Formula & Symmetry & System & Functional & Remark & Calculated VBM–CBM gap [eV] & measured \\
\hline
9R-BaSiO₃ & - & +2.4% biaxial strain in the (11-20) plane, other dimensions held & LDA & - & 3.0 & - \\
In5Al2Sb7 & I-4m2 & - & HSE06 & - & 0.7 & - \\
Be₂STe & I4̄2d & +3.6% biaxial strain in the (001) plane & GAM & - & 2.2 & - \\
TaW₂Nb intermetallic & C2/m & - & HSE06 & - & 0.0 & - \\
AgCuZnGeTe₄ & I4̄ & +0.75% biaxial strain in the (001) plane & GGA-PBEsol & - & 0.0 & - \\
CdI2-type HfTe₂ & - & at 0.5 GPa & rMS-RPBEl & - & 0.0 & - \\
Pb₃Sn₂SeTe₄ & I4mm & - & r²SCAN & - & 0.4 & - \\
BaSeSO₆ & R3 & - & HSE06+D3(BJ) & - & 5.5 & - \\
WNi3 & I4/mmm & - & HSE06 & - & 0.0 & - \\
KCd₂InSe₂S₂ & Fmm2 & - & evGW0@r2SCAN & - & 2.2 & - \\
RbZn2AlS4 & I-42m & - & mBJ & - & 2.9 & - \\
LiCu₂VSe₄ (lithium copper vanadium selenide) & P4̄2m & - & GGA-PBEsol & - & 0.7 & - \\
CaLaCeZn intermetallic & I4/mmm & - & PBEsol+SOC & - & 0.0 & - \\
Y₂CS & R3m & -0.75% biaxial strain in the (11-20) plane & PBEsol0 & - & 1.7 & - \\
ScZrN (scandium zirconium nitride) & P6̄m2 & - & HSE06 & - & 0.0 & - \\
CoWMo₆ intermetallic & C2/m & - & PBEsol+DMFT & not the ground state & 0.0 & - \\
TiCu2Ga & P4/mmm & - & vdW-DF-cx & - & 0.0 & - \\
BaCO₃ & R3m & -1% biaxial strain in the (0001) plane & HSEsol & - & 6.3 & - \\
PtNiGe₂Si₂ & R3̄m & -1.2% uniaxial strain along [0001] & HISS & - & 0.0 & - \\
Ti₂Si₃C₅ & I4̄m2 & - & rev-vdW-DF2 & - & 0.3 & - \\
InAl₂SbAs₂ & Cm & - & HSE06 & - & 1.5 & - \\
AlB₂N₃ & P6₃mc & at 12 GPa & HSE06 & - & 5.2 & - \\
MnO (manganese oxide) & R3m & on the lattice of CoO & GGA-PBEsol & - & 0.0 & unstrained MnO (Fm-3m): band gap = 3.6 eV \\
GaPOS₃ & P1 & +2.4% uniaxial strain along [001] & r²SCAN & - & 3.4 & - \\
RbMgH₂F & P4/mmm & +1.5% uniaxial strain along [110] & WC & - & 2.5 & - \\
Ti₃GeO₈ & Pmmm & on the lattice of Sn3GeO8 & MS1 & - & 1.2 & - \\
ZnPtSn intermetallic & F4̄3m & on the lattice of MgPtSn & LDA & - & 0.0 & - \\
LiMgAlO3 & Imm2 & - & HSE06 & - & 7.1 & - \\
Cs₂KIrH₆ (cesium potassium iridium hydride) & Fm3̄m & - & HSE06 & - & 3.9 & - \\
Al₃ScO₆ (aluminum scandium oxide) & R3̄ & - & mTASK & - & 6.9 & - \\
L12 NbIr₃ & - & +1% uniaxial strain along [111] & HSE06 & - & 0.0 & - \\
HfZrMoTe6 & P3m1 & - & LDA & - & 0.0 & - \\